Na4SnO4 [P-421c] by r2SCAN → shear modulus G 24 GPa, Young's modulus E 63 GPa
Ti3Ta3N5 [C2/m] by r2SCAN → shear modulus G 165.2 GPa, Young's modulus E 419 GPa
t-zirconia by r2SCAN → shear modulus G 71 GPa, Young's modulus E 188 GPa; vs lab value: Young's modulus = 210 GPa (tetragonal, ceramic, Y2O3-stabilised (Y-TZP)); ZrO2 (monoclinic, P21/c): shear modulus = 97 GPa (polycrystal, extrapolated to zero porosity)
Co1 Cu5 O13 Sc6 [Amm2] by r2SCAN+U → shear modulus G 49 GPa, Young's modulus E 132 GPa
Fe1 Nb1 Te2 [P3m1] by r2SCAN+rVV10 → shear modulus G 19 GPa, Young's modulus E 49 GPa
Fe2OCl4 [Cmc21] by r2SCAN+U+rVV10 → shear modulus G 11 GPa, Young's modulus E 28 GPa
tripotassium hydrogen diselenate [C2/m] by r2SCAN → shear modulus G 14 GPa, Young's modulus E 35 GPa
potassium ferrite [Fdd2] by r2SCAN → shear modulus G 24 GPa, Young's modulus E 62 GPa
Br4 C1 Cs5 [P-1] by r2SCAN → shear modulus G 7 GPa, Young's modulus E 17 GPa
Ac1 O4 Ta1 [C2/c] by r2SCAN → shear modulus G 45 GPa, Young's modulus E 117 GPa
B1 Be1 W1 [Pnma] by r2SCAN → shear modulus G 187.5 GPa, Young's modulus E 458 GPa
Al24 Cr1 Ti7 [P4/mmm] by r2SCAN → shear modulus G 96 GPa, Young's modulus E 223 GPa
Ba1 Bi2 Ge1 [I-42d] by r2SCAN+rVV10 → shear modulus G 7 GPa, Young's modulus E 20 GPa
Mn6 Sc2 W1 [I41/amd] by r2SCAN → shear modulus G 70 GPa, Young's modulus E 160 GPa
W26S53 [P1] by r2SCAN+D4 → shear modulus G 32 GPa, Young's modulus E 79 GPa
K3SbTe4 [I-43m] by r2SCAN+rVV10 → shear modulus G 4 GPa, Young's modulus E 12 GPa
TaNb5WBi [Pmm2] by r2SCAN → shear modulus G 80 GPa, Young's modulus E 211 GPa
Mo2C [Pbcn] by r2SCAN → shear modulus G 155.8 GPa, Young's modulus E 400 GPa; vs lab value: shear modulus = 139 GPa (ultrasonic pulse-echo), Young's modulus = 351 GPa (ultrasonic pulse-echo)
Mg3 Mo1 N4 [Fmm2] by r2SCAN → shear modulus G 95 GPa, Young's modulus E 228 GPa
SrCa4O5 [I4/m] by r2SCAN → shear modulus G 75 GPa, Young's modulus E 184 GPa
F4 S1 V2 [P4/nmm] by r2SCAN+U → shear modulus G 16 GPa, Young's modulus E 41 GPa
CsK4GeO3(NH)(NH2) [P1] by r2SCAN → shear modulus G 11 GPa, Young's modulus E 28 GPa
lithium cobalt oxide [Pna21] by r2SCAN+U → shear modulus G 35 GPa, Young's modulus E 93 GPa; vs lab value: LiCoO2 (R-3m): shear modulus = 80 GPa (pulse-echo ultrasound), Young's modulus = 191 GPa (nanoindentation)
Al2 Cu1 Ni3 Ta2 [Pn-3m] by r2SCAN → shear modulus G 65 GPa, Young's modulus E 177 GPa
Fe2 Ge1 Li4 Mn9 O16 [P-4m2] by r2SCAN+U → shear modulus G 30 GPa, Young's modulus E 82 GPa
Li1 Mo2 O4 [Imma] by r2SCAN+U → shear modulus G 40 GPa, Young's modulus E 105 GPa
Mn2 N1 Ti4 [Fd-3m] by r2SCAN → shear modulus G 83 GPa, Young's modulus E 204 GPa
Cu2 O5 Y2 [I41/amd] by r2SCAN+U → shear modulus G 48 GPa, Young's modulus E 130 GPa
Cs1 Fe12 O48 Si16 [P1] by r2SCAN+U+rVV10 → shear modulus G 29 GPa, Young's modulus E 75 GPa
Co2 O6 V1 [P-31m] by r2SCAN → shear modulus G 142 GPa, Young's modulus E 364 GPa
Al1 Co3 Ga1 Mn1 [P3m1] by r2SCAN → shear modulus G 110 GPa, Young's modulus E 270 GPa
MnP-type vanadium arsenide [Pnma] by PBEsol → shear modulus G 98 GPa, Young's modulus E 244 GPa